DFT results

- In3GaAsSb3 [R3m]: PET-OMat-S (machine-learned potential) heat of formation -0.1 eV per atom
- Cu2SiO3 [Cmc21]: PBEsol cell volume per atom 13 Å³/atom
- mitrofanovite Pt3Te4 [R-3m]: r2SCAN+rVV10 cell volume per atom 23 Å³/atom; vs experiment: volume 23.21 Å³/atom (diffraction)
- PbO2 [I41/amd]: SevenNet-l3i5 (machine-learned potential) cell volume per atom 17 Å³/atom; vs experiment: PbO2 (P42/mnm): volume 13.88 Å³/atom (diffraction)
- CaIrSn [P4/nmm]: r2SCAN lattice parameter a 4.424 Å, unit-cell edge length c 7.090 Å, density 8.402 g/cc, mean nearest-neighbour distance 2.823 Å, shortest Ir nearest-neighbour distance 2.686 Å, distance from iridium to the furthest atom in its first coordination sphere 2.686 Å
- K2CdSnS4 [I-4], pressure: 1 GPa: PET-OMat-S+D3(BJ) (machine-learned potential) cell volume per atom 27 Å³/atom
- In3GaAl2P6 [Pmm2]: PBEsol (remark: without LO-TO splitting) highest phonon wavenumber at q = 0 (without LO–TO splitting) 418 1/cm
- Cd2Zn3Se3Te2 [R3m], +1% biaxial strain in the (11-20) plane: MGGAC computed bandgap energy 1.1 eV
- NaH3N3C3O3Cl [R3m]: PBEsol bulk modulus B0 14 GPa
- Ga5Al3P5As3 [P3m1]: rSCAN computed minimum vertical band gap 1.453 eV
- Ba2IrZnO6 [Fm-3m], +2% biaxial strain in the (001) plane: PBEsol (remark: not the ground state) net magnetization 0.3 μB per atom
- Hf5TiS6 [P-62m]: HSE06 longitudinal sound speed in the polycrystalline material 5.662 km/s, transverse sound velocity vt of the polycrystalline aggregate 3.357 km/s, θD from the mean sound velocity 433.4 K
- fluorite-type PtAl2, -1.2% strain applied along the [111] axis: MS1 average DOS within approximately ±0.2 eV of the Fermi level 0.384 states/eV per atom, Fermi velocity averaged over the Fermi surface 10.15 10⁵ m/s, strain energy per atom 1.129 meV atom⁻¹, axial stress under uniaxial loading (tensile positive) -1.702 GPa
- AgAuSn8 [C222], +2% biaxial strain in the (100) plane, other dimensions held: HSE06 (remark: doubtful) average DOS within approximately ±0.2 eV of the Fermi level 0.420 states/eV per atom, strain energy per atom 7.405 meV atom⁻¹
- AlVO4 [F-43m]: BLYP bulk modulus B0 92 GPa
- MgZnSeTe [R3m], +1.6% biaxial strain parallel to (0001), zero out-of-plane strain: r2SCAN mean nearest-neighbour distance 2.562 Å, shortest Mg nearest-neighbour distance 2.617 Å, distance from magnesium to the furthest atom in its first coordination sphere 2.833 Å